Computed values

ordered CaInI1.5Cl1.5 (space group #8); r2SCAN; ω_max(Γ) of the simulation cell 215.5 1/cm; enthalpy of mixing ΔH_mix from the Cmcm end members CaInCl3 and CaInI3 6.058 meV atom⁻¹
Ti4AlC2Se (space group #187), on the lattice of Ti4GaC2Se; PBEsol; electrical resistivity at 300 K 15.9 uOhm cm
Au2Ni4In2BC (space group #139); PBEsol+DMFT; long-time d-shell moment in the paramagnet (maximum over sites) 0.059 μ_B; largest unscreened (instantaneous) d-shell local moment 1.008 μ_B; mass enhancement m*/m 1.233
Ba2CdBiAs (space group Cmc21); HSE06; hole conductivity effective mass (directional harmonic mean) 0.226 m0; enthalpy of mixing ΔH_mix from the Cmc21 end members Ba2CdBi2 and Ba2CdAs2 1.275 meV atom⁻¹
SrO (strontium monoxide) (space group #194), on the lattice of BaO; HSE06; computed band gap 3.27 eV [experiment: unstrained SrO (Fm-3m): band gap = 5.7 eV]
SrMgPd2Ga (space group #119); r2SCAN; formation energy from the elements -0.66 eV/atom
fluorite-type cobalt disilicide; GAM; cell volume per atom 12.2 Å^3/atom [experiment: volume = 12.87 Å³/atom (diffraction)]
SnO (tin(II) oxide) (space group #31), +0.75% shear strain between [100] and [010]; r2SCAN+rVV10; average nearest-neighbor distance 2.117 Å; shortest bond length from O to its first coordination sphere 2.117 Å; longest O–X distance (X = first-shell neighbor) 2.127 Å